Simulation summary

Compound & Space group & System & observed & Functional & Remark & Result \\
\hline
SnGeO2 & P4/nmm & neutral Ge vacancy, 32-atom cell, from the pure elements & - & LDA & - & formation energy 1.12 eV \\
Ti2N2ClBr & R3m & sheet, 3 layers & - & LDA & doubtful & electron affinity 5.18 eV \\
Hf3Ge2 & P4/mbm & - & - & LDA & - & density of states within about 0.4 eV of the Fermi level 0.651 states/eV per atom \\
Ti5CN4 & C2/m & neutral Ti vacancy (next to 1 C and 5 N), 30-atom cell, from the pure elements & - & PBEsol & - & formation energy 4.43 eV \\
MnCoPdNi (110) surface & Pmm2 & 4.2-Å-thick slab & - & PBEsol & - & magnetic moment 1.66 μB per atom \\
NaCl-type SnSe & - & - & volume = 27.27 Å³/atom (diffraction) & PET-OMat-S (machine-learned potential) & - & volume 27.8 Å³ per atom \\
gamma-MoNi$_3$ & - & - & a = 4.228, b = 5.064, c = 4.448 Å (diffraction, on the paper's own axes) & LDA & - & lattice constant a 4.141 Å; lattice constant b 4.918 Å; lattice constant c 4.364 Å; density 10.16 g/cm³; mean distance to the nearest neighbour 2.452 Å; shortest distance between two atoms 2.444 Å \\
Na$_2$Sb$_4$O$_{11}$ & R$\bar{3}$c & - & - & r2SCAN & - & lattice constant a 6.235 Å; lattice constant c 35.65 Å \\
MgZrRuGa (110) surface & F$\bar{4}$3m & 6.8-Å-thick slab & - & PBE & doubtful: it includes the strain energy of another functional's geometry & surface energy 1.44 J/m² \\
rhombohedral BiAlO$_3$ & R3c & - & - & HSE06@PBE & - & computed widest gap near the Fermi level 3.915 eV; computed gap between filled and empty levels 3.915 eV \\
LiCdPtSn & F$\bar{4}$3m & - & - & rSCAN & - & density of states within about 0.4 eV of the Fermi level 0.248 states/eV per atom \\
GeSc2Te4 & I-4m2 & - & - & PBEsol & - & lattice constant a 5.826 Å; lattice constant c 11.52 Å; density 5.715 g/cm³; mean distance to the nearest neighbour 2.881 Å; shortest distance between two atoms 2.849 Å \\
Sc$_3$CuS$_3$TeSe & P$\bar{6}$ & - & - & PBE & - & hole mass (harmonic mean over directions) 0.792 m_e; shear modulus (Hill average) 4.06 GPa; Young's modulus (Hill average) 11.79 GPa; highest zone-centre vibration of the computed cell 370.9 cm⁻¹; energy of mixing from Sc3CuS3Se2 and Sc3CuS3Te2 in the P-62m structure -3.448 meV/atom; Poisson's ratio (Hill average) 0.452 \\
Si$_5$C$_4$Ge & Cm & B$_\text{Si}$ defect (site 3 of 5), 1-in-15 replacement & - & PBEsol & - & density of states within about 0.4 eV of the Fermi level 0.068 states/eV per atom \\
dhcp Al & P63/mmc & (0001) surface, 6.9 Å film & - & rSCAN & doubtful & density of states within about 0.2 eV of the Fermi level 0.267 states/eV per atom \\
antiperovskite Ca$_3$NBi & - & - & - & PET-OMAD-S (machine-learned potential) & - & formation energy -1.13 eV per atom \\